OFR2 run on CrNi4 in I4/m finished: computed E_g = 0.00 eV
HSE run on monoclinic TiSeTe in #12 finished: computed E_g = 0.00 eV
optB86b-vdW run on IrRu7 in Fm-3m finished: computed E_g = 0.00 eV
r2SCAN+SOC run on Sr4Ag2N in I4/mmm finished: computed E_g = 0.00 eV
HSE12 run on trigonal NaGaS2 in #164, on the lattice of NaInS2 finished: computed E_g = 2.67 eV
HSE run on hexagonal FrYS2 in #194 finished: computed E_g = 3.08 eV
LC-ωPBE run on beta-dimagnesium silicide finished: computed E_g = 4.31 eV [lab value: band gap 0.78 eV (0 K)]
PBEsol+D3 run on hexagonal SrMgAl4 in #191, on the lattice of SrMgGa4 finished: computed E_g = 0.00 eV
HSE run on orthorhombic AgAlTe2 (silver aluminum ditelluride) in #31, -0.8% biaxial strain in the (100) plane finished: computed E_g = 0.67 eV [lab value: unstrained AgAlTe2 (I-42d): band gap 2.3 eV]
evGW@r2SCAN run on SbGa3Se4Te2 in Cm finished: computed E_g = 1.73 eV
LDA run on Y3RhAl3Ge2 in P-62m finished: computed E_g = 0.00 eV
HSE run on cubic Al3BN4 in #215, +1% biaxial strain in the (110) plane, other dimensions held finished: computed E_g = 4.54 eV
optPBE-vdW run on rhombohedral Pb3Si4 in #166, on the lattice of Sn3Si4 finished: computed E_g = 0.00 eV
GGA-PBEsol run on hexagonal MoRu5 in #189 finished: computed E_g = 0.00 eV
GGA-PBEsol run on tetragonal Cu3BiSe4 in #121 finished: computed E_g = 0.00 eV
LDA run on MgCd3S2Se2 in Fmm2 finished: computed E_g = 0.98 eV